Simulation summary

We ran SevenNet-0 (machine-learned potential) on rhombohedral PdAu$_2$Zn$_2$ (space group R$\bar{3}$m) and found that its volume is 15.9 Å³ per atom.
We ran r²SCAN+D3(BJ)-ATM on CaAlAsO (space group P63mc) and found that its volume is 18.3 Å³ per atom.
We ran optB86b-vdW on PbGeTe3 (space group P-31m) and found that its volume is 32.5 Å³ per atom.
When monoclinic Ba$_2$Pd$_2$TeSe (space group C2/m) is calculated with GAM, the volume is 29.9 Å³ per atom.
We ran r²SCAN+SOC on SrPdMg (space group P-6m2) and found that its volume is 27.0 Å³ per atom.
When Zn₃PbTeSSe₂ (space group #8) is calculated with HSE, the volume is 26.2 Å³ per atom.
In experiments on CuAlO2 (R-3m), the volume is 10.04 Å³/atom (diffraction). When CuAlO2 (space group I-42d) is calculated with GGA-PBEsol, the volume is 10.8 Å³ per atom.
Experimentally, unstrained BaPbO3 (C2/m) has a volume of 15.47 Å³/atom (diffraction). We ran PBE0 on tetragonal BaPbO$_3$ (space group I4/mcm) (biaxial ε$_∥$ = +2%, (100) plane) and found that its volume is 15.9 Å³ per atom.
When YRhH6 (space group R-3m) is calculated with r²SCAN, the volume is 8.2 Å³ per atom.
We ran GGA-PBEsol on triclinic TeS (space group P1) (biaxial ε$_∥$ = -1%, (001) plane) and found that its volume is 25.8 Å³ per atom.
When monoclinic Ba$_2$MgInAu$_4$Zn$_4$ (space group C2/m) is calculated with r²SCAN, the volume is 22.8 Å³ per atom.
Experiment gives CuGaCl4 (P-42c) a volume of 24.90 Å³/atom (288 K, diffraction). When tetragonal CuGaCl$_4$ (space group I$\bar{4}$) is calculated with SOGGA, the volume is 24.7 Å³ per atom.
When Cd4S3Te (space group P-4m2) is calculated with r²SCAN, the volume is 27.6 Å³ per atom.
Experimentally, unstrained AlSb (F-43m) has a volume of 28.86 Å³/atom (diffraction). We ran AM05 on AlSb (biaxial ε$_∥$ = +1.5%, (110) plane) and found that its volume is 29.9 Å³ per atom.
When rhombohedral Pb$_2$Si$_3$Ge$_5$ (space group R3m) is calculated with DFT-LDA, the volume is 23.8 Å³ per atom.
As measured, Mn2B (I4/mcm) has a volume of 9.29 Å³/atom (diffraction). When Mn2B (space group I4/mcm) is calculated with GGA-PBEsol, the volume is 8.5 Å³ per atom.
When cubic Ni$_3$PdIn$_4$ (space group Im$\bar{3}$m) is calculated with HSE12, the volume is 15.7 Å³ per atom.
When monoclinic BaSrGe$_4$P$_4$ (space group P2/m) is calculated with r²SCAN+rVV10, the volume is 22.6 Å³ per atom.
When ZrMnFeP2 (space group F222) is calculated with r²SCAN+rVV10, the volume is 12.8 Å³ per atom.
We ran HISS on orthorhombic Zr$_2$TaN$_3$ (space group Immm) and found that its volume is 11.3 Å³ per atom.
When orthorhombic Ga$_3$AlAs$_3$N (space group Pmm2) is calculated with GFN1-xTB (tight binding), the volume is 20.0 Å³ per atom.
We ran GGA-PBEsol on triclinic Pt$_4$SnSi$_3$S$_4$ (space group P1) and found that its volume is 16.8 Å³ per atom.
When orthorhombic Ba$_3$CaTe$_4$ (space group Cmmm) (biaxial ε$_∥$ = +1%, (001) plane) is calculated with PET-MAD-S 1.6+D3(BJ) (machine-learned potential), the volume is 40.6 Å³ per atom.
In the lab, Sc2Co (I4/mcm) shows a volume of 19.04 Å³/atom (diffraction). We ran SCAN+rVV10 on tetragonal Sc$_2$Co (space group I4/mcm) and found that its volume is 18.2 Å³ per atom.